MgP2 (I4122) / MACE-MPA-0 (machine-learned potential) / shear modulus (Hill average) 12.30 GPa / Young's modulus (Hill average) 33.73 GPa / elastic constant C11 47.64 GPa / elastic constant C12 39.74 GPa / elastic constant C13 37.60 GPa / elastic constant C33 73.55 GPa
TaTiNbMo3 (No. 10), 1/1 SL / PET-MAD-S 1.6 (machine-learned potential) / shear modulus (Hill average) 66.35 GPa / Young's modulus (Hill average) 174.5 GPa / Poisson's ratio (Hill average) 0.315 / longitudinal speed of sound in a polycrystal 4.917 km/s / transverse speed of sound in a polycrystal 2.555 km/s / elastic Debye temperature 333.8 K
Pt2Ag (No. 164) / MACE-MPA-0 (machine-learned potential) / shear modulus (Hill average) 53.36 GPa / Young's modulus (Hill average) 146.1 GPa / elastic constant C11 301.4 GPa / elastic constant C12 153.0 GPa / elastic constant C13 130.2 GPa / elastic constant C33 251.9 GPa
Zr4SiGe (P4/nbm), 1 + 1 superlattice / PET-OMat-S (machine-learned potential) / shear modulus (Hill average) 86.71 GPa / Young's modulus (Hill average) 210.2 GPa / Poisson's ratio (Hill average) 0.212 / longitudinal speed of sound in a polycrystal 6.042 km/s / transverse speed of sound in a polycrystal 3.652 km/s / elastic Debye temperature 444.1 K
WPtRhCo (No. 40), 1/1 SL / SevenNet-0 (machine-learned potential) / shear modulus (Hill average) 56.01 GPa / Young's modulus (Hill average) 156.0 GPa / highest zone-centre vibration of the computed cell 208.2 cm⁻¹ / Poisson's ratio (Hill average) 0.392 / longitudinal speed of sound in a polycrystal 4.448 km/s / transverse speed of sound in a polycrystal 1.873 km/s
Y3PtZn2 (P4/mmm) / PET-OMat-S (machine-learned potential) / shear modulus (Hill average) 34.71 GPa / Young's modulus (Hill average) 89.51 GPa / elastic constant C11 114.3 GPa / elastic constant C12 53.83 GPa / elastic constant C13 50.24 GPa / elastic constant C33 102.3 GPa
LiYbAg2SbP (No. 156), 1/1 SL / PET-OMat-S (machine-learned potential) / shear modulus (Hill average) 26.18 GPa / Young's modulus (Hill average) 69.99 GPa / highest zone-centre vibration of the computed cell 340.6 cm⁻¹ / Poisson's ratio (Hill average) 0.337 / longitudinal speed of sound in a polycrystal 3.706 km/s / transverse speed of sound in a polycrystal 1.838 km/s
NiAs-type AlP (No. 194) / PET-MAD-S 1.6 (machine-learned potential) / shear modulus (Hill average) 42.96 GPa / Young's modulus (Hill average) 112.8 GPa / elastic constant C11 171.1 GPa / elastic constant C12 69.85 GPa / elastic constant C13 52.58 GPa / elastic constant C33 213.2 GPa
ZnCd5Se2Te4 (P3m1) / Stillinger-Weber (force field) / shear modulus (Hill average) 23.50 GPa / Young's modulus (Hill average) 60.69 GPa / elastic constant C11 81.24 GPa / elastic constant C12 33.70 GPa / elastic constant C13 30.28 GPa / elastic constant C33 85.01 GPa
BaSrO2 (P-3m1), 2 + 2 superlattice / PBEsol / shear modulus (Hill average) 37.76 GPa / Young's modulus (Hill average) 98.27 GPa / Poisson's ratio (Hill average) 0.301 / longitudinal speed of sound in a polycrystal 4.756 km/s / transverse speed of sound in a polycrystal 2.536 km/s / elastic Debye temperature 320.8 K
Zn2HfSnO6 (No. 146), 1/1 SL / SevenNet-0+D3(BJ) (machine-learned potential) / shear modulus (Hill average) 69.77 GPa / Young's modulus (Hill average) 185.4 GPa / highest zone-centre vibration of the computed cell 700.2 cm⁻¹ / Poisson's ratio (Hill average) 0.329 / longitudinal speed of sound in a polycrystal 6.036 km/s / transverse speed of sound in a polycrystal 3.049 km/s
W / EAM (force field) / shear modulus (Hill average) 158.5 GPa / Young's modulus (Hill average) 405.9 GPa / elastic constant C11 514.8 GPa / elastic constant C12 204.8 GPa / elastic constant C44 160.9 GPa / Poisson's ratio (Hill average) 0.280; vs measured: shear modulus = 160 GPa (isotropic-solid value), Young's modulus = 407 GPa (bcc, 298 K), C11 = 513 GPa (single crystal), C12 = 198 GPa (cubic, single crystal, 293 K), C44 = 160.6 GPa (single crystal, 300 K), Poisson's ratio = 0.27 (polycrystal, 298 K)